Formula & Symmetry & Case & Functional & Remark & Highest-frequency Γ mode without LO–TO splitting [cm⁻¹] & experiment \\
\hline
LaFe2C2 & I4/mmm & +1.5% biaxial strain in the (001) plane & MACE-MPA-0 (machine-learned potential) & without LO-TO splitting & 561 & - \\
PdMn2Ge & #123 & - & PET-OMat-S (machine-learned potential) & without LO-TO splitting & 242 & - \\
GaIn4As5 & #44 & - & DFT (PBEsol) & without LO-TO splitting & 242 & In0.8Ga0.2As (alloy, F-43m): highest zone-centre phonon = 250 cm⁻¹ (far-infrared reflectivity) \\
Kr (krypton) & #194 & under 3 GPa & PET-OMat-S+D3(BJ) (machine-learned potential) & without LO-TO splitting & 87 & - \\
Ba4AsSe2Br & #10 & - & hybrid DFT (HSE06) & without LO-TO splitting & 141 & - \\
GaNaSTe & #164 & - & rVV10 & without LO-TO splitting & 298 & - \\
In2Sc6O & #225 & - & MACE-MPA-0 (machine-learned potential) & without LO-TO splitting & 346 & - \\
MgAl2Se4 & I-42m & -1.5% biaxial strain in the (001) plane & DFT (PBEsol) & without LO-TO splitting & 422 & - \\
SnSi3O8 & #65 & - & DFT (PBEsol) & without LO-TO splitting & 892 & - \\
TiRu2Pt2Al3 & P4mm & - & DFT (PBEsol) & without LO-TO splitting & 421 & - \\
Sr2SeH2 & #139 & +4.5% shear, axes [110] and [001] & DFT (r2SCAN) & without LO-TO splitting & 960 & - \\
AlNiCrTi & #216 & under uniaxial strain of -1.2% in the [001] direction & DFT (r2SCAN) & without LO-TO splitting & 325 & - \\
HP1-SiS2 & P21/c & at 8 GPa & PET-OMAD-S+D3(BJ) (machine-learned potential) & without LO-TO splitting & 610 & SiS2 (bulk chain structure of edge-sharing tetrahedra, Ibam) at ambient pressure: highest zone-centre phonon = 630 cm⁻¹ (Raman) \\
BiAlO4 & #152 & - & DFT (r2SCAN) & without LO-TO splitting & 856 & - \\
AlGa3As3N & #25 & - & GFN1-xTB (tight binding) & without LO-TO splitting & 380 & - \\
GaAl2P2As & I-4m2 & - & DFT (PBEsol) & without LO-TO splitting & 438 & - \\
WRb2OCl5 & #107 & [001] axis strained by +1.5%, remaining dimensions unchanged & DFT (r2SCAN) & without LO-TO splitting & 970 & - \\
sudovikovite (platinum(IV) selenide) & - & same cell size and shape as CrSe2 & rVV10 & without LO-TO splitting & 220 & - \\
InSbO3 & #160 & under 6 GPa & DFT (r2SCAN) & without LO-TO splitting & 727 & - \\
HgCdSe2 & #160 & - & DFT (LDA) & without LO-TO splitting & 204 & - \\
InCd3La6 & #25 & same cell size and shape as La6Tl3In & PET-MAD-S 1.6 (machine-learned potential) & without LO-TO splitting & 138 & - \\
Zn3MgTe4 & #215 & (110) in-plane biaxial strain of +1.5% & DFT (PBEsol) & without LO-TO splitting & 260 & - \\
Au2MgSrSi2 & #164 & same cell size and shape as SrMgCu2Si2 & DFT (r2SCAN) & without LO-TO splitting & 353 & - \\
SiSn & P-6m2 & at 3 GPa & DFT (PBEsol) & without LO-TO splitting & 460 & - \\